CuNaS (Pnma) by HSE06 → calculated energy gap 1.74 eV
LaPO4 (P6422) by r2SCAN → calculated energy gap 5.56 eV; vs experiment: LaPO4 (P21/c): band gap 8.7 eV
LiNaS2Zn (P3m1) by DD-r2SCANH with spin-orbit coupling → calculated energy gap 3.93 eV; vs experiment: LiNaS2Zn (alloy, P-3m1): band gap 3.41 eV (UV-Vis transmission)
InGaS3 (R3m) by HSE06 → calculated energy gap 2.01 eV; vs experiment: InGaS3 (P61): band gap 2.73 eV (imaging spectroscopic ellipsometry)
KO12Sb3Zn4 (R3) by G0W0 with spin-orbit coupling → calculated energy gap 4.28 eV
Sb3AsO6 (P-1) by HSE06 → calculated energy gap 4.03 eV
wurtzite-derived zinc silicon nitride by evGW0 → calculated energy gap 5.47 eV
CsTa(PO4)2 (P-3) by HSE06 → calculated energy gap 5.39 eV
BiCs2K (P63/mmc) by evGW0 → calculated energy gap 0.82 eV
Al2NiO6Sr (P-31m) by r2SCAN+U → calculated energy gap 2.61 eV
Tl2Bi2SnO6 (P-3) by r2SCAN+rVV10 → calculated energy gap 1.75 eV
KAuBr2 (I4/mcm) by HSE06 → calculated energy gap 3.46 eV
ZnNi(CN)4 (P42/mcm) by HSE06 → calculated energy gap 5.28 eV
Gd2SnO2Br4 (P-3m1) by r2SCAN+rVV10 → calculated energy gap 2.37 eV
potassium strontium fluorocarbonate (P-6m2) by HSE06 → calculated energy gap 5.91 eV; vs experiment: optical gap 6.36 eV (single crystal, UV transmission cut-off wavelength)
AgCaSb (Pnma) by HSE06 → calculated energy gap 0.39 eV